DFT (LDA) run on PbGePBr (Pmn21, orthorhombic), under biaxial strain of +2% in the (010) plane, other dimensions fixed finished: theoretical band gap = 0.63 eV
DFT-PBEsol run on Ga3Al3P5As (P3m1, trigonal), biaxial ε∥ = +1%, (0001) plane finished: theoretical band gap = 1.20 eV
HSE06@PBE run on InGaO3 (R32, rhombohedral), biaxial ε∥ = -2.25%, (0001) plane finished: theoretical band gap = 3.09 eV; vs experiment: unstrained InGaO3 (β-Ga2O3 type, C2/m): band gap = 3.3 eV (approximate)
DFT-PBE run on SrInGe (Pnma, orthorhombic), uniaxial strain ∥ [100]: +2% finished: theoretical band gap = 0.00 eV
hybrid DFT (HSE06) run on PbMgSeTe (R3m), on the lattice of PbCdSeTe finished: theoretical band gap = 0.94 eV
MS2 run on CsPbI3 (cesium lead triiodide) (Pm-3m, cubic) finished: theoretical band gap = 1.30 eV
DFT-PBEsol run on Y5LuTa2O14 (C2/m, monoclinic) finished: theoretical band gap = 3.41 eV
hybrid DFT (HSE06) run on HfS2 (hafnium disulphide) (P-3m1, trigonal), in the HfSe2 lattice finished: theoretical band gap = 2.14 eV; vs experiment: unstrained HfS2 (1T, CdI2-type, P-3m1): band gap = 1.99 eV (300 K, optical absorption)
DFT (LDA) run on Hf5NbN6 (P-3m1, trigonal), biaxial ε∥ = -1%, (0001) plane finished: theoretical band gap = 0.00 eV
HSE06+D3(BJ)-ATM run on 2H-aluminum nitride finished: theoretical band gap = 5.39 eV; vs experiment: band gap = 6.1 eV (wurtzite, 0 K)
DFT-PBE run on InAl2GaPAs3 (Pm, monoclinic), biaxial ε∥ = +1.5%, (001) plane finished: theoretical band gap = 0.71 eV
DFT (r2SCAN) run on La2AsN (P4/mmm) (remark: doubtful: so small a gap may close between the k-points) finished: theoretical band gap = 0.03 eV
DFT-PBEsol run on Cr2S3 (chromium sesquisulfide) (R-3, rhombohedral), in the Cr2Se3 lattice finished: theoretical band gap = 0.26 eV; vs experiment: unstrained Cr2S3 (R-3): band gap = 0.98 eV (powder, UV-Vis absorption)
DFT-PBEsol run on BaAl2SnO6 (R32, rhombohedral), pressure: 2.5 GPa finished: theoretical band gap = 0.29 eV
DFT (LDA) run on CoAgAl2 (P4/mmm, tetragonal), magnetic moments reversed on every other (110) plane finished: theoretical band gap = 0.00 eV
DFT (LDA) run on MoSSe (P-6m2), +2% biaxial strain in the (0001) plane finished: theoretical band gap = 0.27 eV; vs experiment: MoSSe (P3m1): band gap = 1.96 eV (film, 1 layer, 13 K, scanning tunnelling spectroscopy)
DFT-PBE run on MgCNi3 (Pm-3m, cubic), uniaxial strain ∥ [001]: +1.6% finished: theoretical band gap = 0.00 eV; vs experiment: unstrained MgCNi3 (Pm-3m): band gap = 0 eV (a metal, no gap)
HSE06@PBE run on In2S2Te (I41md, tetragonal) finished: theoretical band gap = 2.36 eV
GW (G0W0 from PBE) run on zinc-blende cadmium telluride (F-43m, cubic) finished: theoretical band gap = 1.32 eV; vs experiment: band gap = 1.45 eV (cubic)
DFT (r2SCAN) run on TaNbC2 (P4/mmm, tetragonal), biaxial ε∥ = +2%, (110) plane finished: theoretical band gap = 0.00 eV
hybrid DFT (HSE06) run on La2ScAlO6 (I4/m, tetragonal), under biaxial strain of +3% in the (001) plane, other dimensions fixed finished: theoretical band gap = 5.03 eV
GW (G0W0 from PBE) run on cubic PbTiO3 (Pm-3m), started as Pmmm finished: theoretical band gap = 2.83 eV
PBE0 run on cubic perovskite STO, under biaxial strain of +1.5% in the (111) plane, other dimensions fixed finished: theoretical band gap = 3.94 eV; vs experiment: unstrained SrTiO3 (perovskite, Pm-3m): band gap = 3.25 eV (ellipsometry)
HSE06@PBE run on K2PbSnBr6 (P4/m, tetragonal), pressure: 4 GPa finished: theoretical band gap = 0.79 eV
DFT (LDA) run on Ba2BiVO6 (P4/mmm, tetragonal) finished: theoretical band gap = 0.00 eV
PBE+rVV10L run on Ni2Si (dinickel silicide) (P-62m, hexagonal), pressure: 5 GPa finished: theoretical band gap = 0.00 eV; vs experiment: Ni2Si (Pnma) at ambient pressure: band gap = 0 eV (metallic, no gap)
DFT (r2SCAN) run on HfZrSn2S8 (C2/m), +1% uniaxial strain along [010], other dimensions held finished: theoretical band gap = 0.68 eV
DFT-PBEsol run on TiNbCu4Al2 (P4/mmm, tetragonal) finished: theoretical band gap = 0.00 eV
PBE+D3(BJ) run on Rb4GeS4 (P-43m), -4.5% biaxial strain in the (001) plane finished: theoretical band gap = 2.50 eV
PBE0 run on YCuTe2 (P3m1, trigonal), under biaxial strain of +2.4% in the (10-10) plane, other dimensions fixed finished: theoretical band gap = 1.89 eV; vs experiment: unstrained YCuTe2 (low-temperature trigonal, P-3m1): band gap = 0.6 eV (ceramic)
HSE06@PBE run on Si3GeSn2 (I-4m2, tetragonal) finished: theoretical band gap = 0.80 eV
DFT-PBE run on In2PAs (P-4m2), +3.6% shear strain between [110] and [001] (remark: doubtful: so small a gap may close between the k-points) finished: theoretical band gap = 0.06 eV